PBEsol predicts that Hg2ZnS3 (P3m1, trigonal) has a lowest optical phonon at the zone centre (negative if imaginary) of 21.86 cm⁻¹.

PET-OMat-S (machine-learned potential) predicts that WMoN2 (P3m1, trigonal) has a formation energy of -0.22 eV/atom.

PW91 gives FeAg3 (Pm-3m, cubic) (remark: not the ground state; doubtful: it includes the strain energy of another functional's geometry) a formation energy of 0.38 eV/atom.

PBEsol gives WMoCSi (P3m1, trigonal) a resistivity times mean free path, ρλ (mean over directions) of 15.44 10⁻¹⁶ Ω m², a resistivity times mean free path, ρλ (in the basal plane) of 19.09 10⁻¹⁶ Ω m², a resistivity times mean free path, ρλ (along c) of 11.17 10⁻¹⁶ Ω m², a Poisson's ratio (Hill average) of 0.253, a longitudinal speed of sound in a polycrystal of 6.917 km/s and a transverse speed of sound in a polycrystal of 3.979 km/s.

PET-OMat-S (machine-learned potential) gives AlB2-type titanium diboride (P6/mmm, hexagonal) (ε_biax = +1% in the (0001) plane) a lowest optical phonon at the zone centre (negative if imaginary) of 494.1 cm⁻¹.

r2SCAN predicts that RuTi (Pm-3m, cubic) (with the lattice vectors of RuAl) has an electron-phonon coupling constant λ of 0.131 and an electrons' mean free path at 300 K of 40.86 nm.

PBEsol predicts that SrGaSnH (P3m1, trigonal) (ε_biax = +0.8% in the (0001) plane) has a bulk modulus of 42 GPa.

PBEsol gives lead titanium oxide (P4mm, tetragonal) (pressure: 12 GPa) an elastic Debye temperature of 473.2 K. Experiment gives PbTiO3 (P4mm) at ambient pressure a Debye temperature of 337 K (polycrystal, calorimetric, specific heat).

HSE06@PBE predicts that beta-SrCN2 (R-3m) has a calculated smallest direct gap of 5.406 eV.

revPBE gives WRe (Pm-3m) a volume of 15.8 Å³/atom.

PBE predicts that Al2PAs (P3m1, trigonal) has a volume of 22.1 Å³/atom.

LDA gives octalithium stannate (R-3, rhombohedral) a volume of 8.6 Å³/atom. In experiments on Li8SnO6 (R-3), the volume is 8.77 Å³/atom (diffraction).

GLLB-SC gives 3R-copper(I) aluminate (pressure: 2 GPa) a calculated band gap of 3.43 eV.

PBEsol predicts that rhombohedral potassium niobium oxide (ε_biax = -1.5% in the (0001) plane) (remark: without LO-TO splitting) has a highest zone-center phonon frequency of 586 cm-1. In experiments on unstrained KNbO3 (R3m), the highest zone-centre phonon is 600 cm⁻¹ (A1(TO) frequency).

r2SCAN predicts that lanthanum aluminum germanide (I41md, tetragonal) (+3.6% equibiaxial strain in (001), other strain components zero) has a resistivity times mean free path, ρλ (along c) of 83.20 10⁻¹⁶ Ω m², an energy relative to the unstrained cell of 26.94 meV/atom and a mean in-plane stress, positive in tension of 4.532 GPa.

PBEsol gives GeSiC2 (P-4m2, tetragonal) (ε_biax = -2% in the (100) plane) a volume of 10.7 Å³/atom.

PBEsol predicts that ZrHfN2 (P-6m2, hexagonal) has a phonon-limited resistivity at 300 K of 14.8 μΩ cm.

LDA gives LuBS3 (R-3c, rhombohedral) a volume of 19.8 Å³/atom.

PBEsol gives hexagonal close-packed rhenium a density of states within about 0.2 eV of the Fermi level of 0.783 states/eV per atom, a Drude plasma energy (mean over directions) of 7.720 eV, a Drude plasma energy (in the basal plane) of 7.096 eV, a Drude plasma energy (along c) of 8.837 eV, a resistivity times mean free path, ρλ (mean over directions) of 5.833 10⁻¹⁶ Ω m² and a resistivity times mean free path, ρλ (in the basal plane) of 6.877 10⁻¹⁶ Ω m².

PET-OMAD-S (machine-learned potential) gives matlockite (PbFCl) (P4/nmm, tetragonal) a shear modulus (Hill average) of 19.60 GPa, a Young's modulus (Hill average) of 52.45 GPa, an elastic constant C11 of 83.05 GPa, an elastic constant C12 of 42.93 GPa, an elastic constant C13 of 42.83 GPa and an elastic constant C33 of 66.27 GPa.

LDA gives L12 LaPd3 (Pm-3m, cubic) a volume of 17.5 Å³/atom. In experiments on it, the volume is 18.85 Å³/atom (diffraction).

LDA (VWN) predicts that BeZnS2 (P3m1, trigonal) ([0001] axis strained uniaxially by +1%) has a mean electron effective mass of 0.47 m_e.

MACE-MPA-0 (machine-learned potential) gives Ru2CuNi (P3m1, trigonal) (remark: without LO-TO splitting) a highest zone-center phonon frequency of 232 cm-1.

PBEsol gives NbWMo2 (Fm-3m, cubic) a lowest optical phonon at the zone centre (negative if imaginary) of 187.8 cm⁻¹, an electron-phonon coupling constant λ of 0.290 and an electrons' mean free path at 300 K of 16.13 nm.